{"formula": "monoclinic CuAlTeSe", "sg": "Cc, monoclinic", "xc": "r2SCAN+rVV10", "bulk elastic modulus [GPa]": 66}
{"formula": "MgAl2Te4", "sg": "I-4", "xc": "a thermal average over PBEsol's bands (fitted to HSE06's, with spin-orbit coupling)", "conductivity effective mass of holes from the HSE06 band structure [m_e]": 0.831}
{"formula": "tetragonal AgCd2AlTe4", "sg": "I-42m, tetragonal", "case": "temperature: 300, bands: hse06, carriers: electrons, doping: 19", "xc": "phonons at Γ and the response to a field (r2SCAN)", "static relative permittivity supplied to AMSET": 10.3, "effective polar optical phonon energy [meV]": 20}
{"formula": "Ta2V3Ge", "sg": "P63/mmc", "xc": "Eliashberg theory (on r2SCAN's linear response, with PBEsol's spin-orbit correction)", "Sommerfeld coefficient γ (r2SCAN, SOC-corrected where applicable) [mJ/(mol K²)]": 30.53, "r2SCAN superconducting critical temperature from the anisotropic Eliashberg equations with any spin–orbit coupling (SOC) correction applied [K]": 12.1, "λe-ph": 0.99, "r2SCAN superconducting transition temperature from isotropic Eliashberg theory including any spin-orbit correction [K]": 12.1, "relative width of the superconducting gap distribution on the Fermi surface in r2SCAN, with any spin-orbit coupling correction [%]": 27, "London magnetic penetration depth of the defect-free crystal (r2SCAN plus any SOC correction) [nm]": 95}
{"formula": "tetragonal MgBeS2", "sg": "I-42d, tetragonal", "xc": "Boltzmann equation in r2SCAN", "fraction of the phonon thermal conductivity carried by interband tunneling at 300 K (r2SCAN BTE) [%]": 1.02, "ratio of maximum to minimum directional lattice thermal conductivity at 300 K from the Boltzmann transport equation with the r2SCAN functional": 1.19, "lowest directional κL at 300 K (r2SCAN, phonon BTE) [W/m-K]": 21.45, "mean fractional phonon linewidth at T = 300 K from r²SCAN Boltzmann transport calculations [%]": 0.60, "κl,avg (300 K, phonon BTE, r2SCAN) [W/m-K]": 24.16, "mean phonon thermal conductivity κph at 300 K and 20 nm grain size calculated with the r2SCAN functional [W/m-K]": 6.3}
{"formula": "rhombohedral perovskite lanthanum gallate", "xc": "r2SCANh", "remark": "without LO-TO splitting", "highest optical phonon frequency at Γ [cm^-1]": 734}
{"formula": "monoclinic Ba2Mo3O10", "sg": "C2/m, monoclinic", "xc": "r2SCAN+rVV10", "V/N [Å3/atom]": 13.3}
{"formula": "Cd3Zr2O7", "sg": "Cmc21", "xc": "r²SCAN", "theoretical band gap Eg [eV]": 2.60}
{"formula": "cubic MgGa5O8", "sg": "F-43m, cubic", "xc": "r²SCAN", "magnetization M [μB/atom]": 0.00}
{"formula": "monoclinic Y6As5", "sg": "C2/m, monoclinic", "xc": "r2SCAN, from the Fermi surface", "mean intraband plasma frequency [eV]": 2.42}
{"formula": "tetragonal RbZn4P3(102)", "sg": "P4/mmm, tetragonal", "xc": "r2SCAN+rVV10", "specific surface energy [J m-2]": 0.53}
{"formula": "rhombohedral aluminum arsenite (AlAsO3)", "sg": "R-3, rhombohedral", "xc": "r2SCAN+rVV10", "ΔEf [eV atom⁻¹]": -2.34}
{"formula": "monoclinic Ag2ZrTe3", "sg": "C2/m, monoclinic", "case": "start: r²SCAN", "xc": "G₀W₀@r2SCAN", "smallest direct quasiparticle gap from G0W0 on top of r2SCAN [eV]": 1.04, "minimum direct gap minus fundamental gap from G0W0 on top of r2SCAN [eV]": 0.13}
{"formula": "Ho2Re2C3", "sg": "C2/m", "xc": "PBEsol", "bulk elastic modulus [GPa]": 192}
{"formula": "tetragonal Mn3Pt12Ga", "sg": "P4/mmm, tetragonal", "xc": "phonons alone in PBEsol, with the spins held in order, at 300 K", "electron MFP for e-ph scattering ℓe-ph(300 K) [nm]": 6.9, "phonon contribution to the electrical resistivity at 300 K [μΩ·cm]": 18.52}
{"formula": "orthorhombic Li2SnSe3", "sg": "Cmc2_1, orthorhombic", "xc": "TASK", "theoretical difference between the minimum direct gap and the fundamental gap with the TASK functional [eV]": 0.00}
{"formula": "tetragonal RuBe4(110)", "sg": "I4/m, tetragonal", "xc": "r²SCAN", "workfunction [eV]": 3.99}
{"formula": "tetragonal Ag2CdO4", "sg": "I4_1/amd, tetragonal", "xc": "r²SCAN", "magnetization M [μB/atom]": 0.00}
{"formula": "defect chalcopyrite ZnGa2S4", "sg": "I-4", "xc": "HSE06", "HSE06 Fermi surface complexity factor for electrons": 1, "HSE06 conduction-band effective mass in the light-mass direction [m_e]": 0.24, "HSE06 conduction-band effective mass in the heavy-mass direction [m_e]": 0.29, "HSE06 minimum direct CB1–CB2 splitting near the CBM [eV]": 0.69, "assured electron complexity factor (HSE06)": 1, "assured electron DOS mass mde calculated with the HSE06 hybrid functional [m_e]": 0.25}
{"formula": "rock-salt yttrium phosphide", "xc": "r2SCAN+rVV10", "ωp (E ∥ a) [eV]": 1.81, "ħω_p,b [eV]": 1.81, "plasma frequency along the c axis [eV]": 1.81, "maximum plasma frequency over all directions [eV]": 1.81}
{"formula": "wurtzite magnesium sulfide", "sg": "P6_3mc, hexagonal", "xc": "r²SCAN", "remark": "without LO-TO splitting", "highest optical phonon frequency at Γ [cm^-1]": 342, "experimental value": "MgS (Fm-3m): highest zone-centre phonon 240 cm⁻¹ (infrared spectroscopy)"}
{"formula": "tetragonal MgPd2In3", "sg": "P-4m2, tetragonal", "xc": "r²SCAN", "ρ_calc [g/cm^3]": 7.50, "energy relative to competing phases [meV per atom]": 43, "cohesive energy [eV atom⁻¹]": 3.34, "D(EF) [per eV per atom]": 0.39}
{"formula": "orthorhombic La3AlO6", "sg": "Cmc2_1, orthorhombic", "xc": "r2SCAN+rVV10", "hydrostatic piezoelectric charge coefficient [pC/N]": 2.2, "minimum principal strain per unit electric field along the polar axis [pC/N]": -0.6, "largest shear piezoelectric strain constant [pC/N]": 4.5, "highest piezoelectric coupling k² for thickness-shear vibration [%]": 0.6}
{"formula": "orthorhombic Sc3Sb2Se", "sg": "Immm, orthorhombic", "xc": "r²SCAN", "ΔEf [eV atom⁻¹]": -1.35}
{"formula": "tetragonal ZrCu2Al5", "sg": "I4/mmm, tetragonal", "xc": "linear response in r2SCAN", "λe-ph": 0.28}
{"formula": "cubic V6CoNi", "sg": "Pm-3, cubic", "xc": "Meep, on r2SCAN", "dense L/S contrast of the mask [%]": 91.6, "mask's best-focus shift between two pitches [nm]": 14.4}
{"formula": "tetragonal ZrOTe", "sg": "P4/nmm, tetragonal", "xc": "r2SCAN+rVV10", "V/N [Å3/atom]": 20.0}
{"formula": "rhombohedral Na4Cu3FeO8", "sg": "R-3m, rhombohedral", "xc": "r2SCAN+U", "theoretical Kane parameter Ep for the transition across the lowest direct bandgap [eV]": 0.00, "theoretical offset of the absorption edge above Eg [eV]": 0.66, "refractive-index anisotropy at 589 nm": 0.285, "589 nm refractive index": 3.30}
{"formula": "GeSiS3", "sg": "P21/c", "xc": "r2SCAN+rVV10", "ρ_calc [g/cm^3]": 2.82, "energy relative to competing phases [meV per atom]": 26, "cohesive energy [eV atom⁻¹]": 4.17}
{"formula": "Ca3Ni4Si4", "sg": "Immm", "xc": "PBEsol", "elastic shear modulus [GPa]": 46, "E-modulus [GPa]": 120}
{"formula": "YScSe3", "sg": "Cmcm", "xc": "HSE06, on the structure from r2SCAN+rVV10, of the electrons alone, at long wavelengths", "optical birefringence from the HSE06 hybrid functional": 0.062, "HSE06 refractive index": 2.870}
{"formula": "defect chalcopyrite mercury thiogallate", "xc": "r²SCAN", "r2SCAN Boltzmann-transport lattice thermal conductivity κl along the best-conducting direction at 300 K [W/m-K]": 2.39}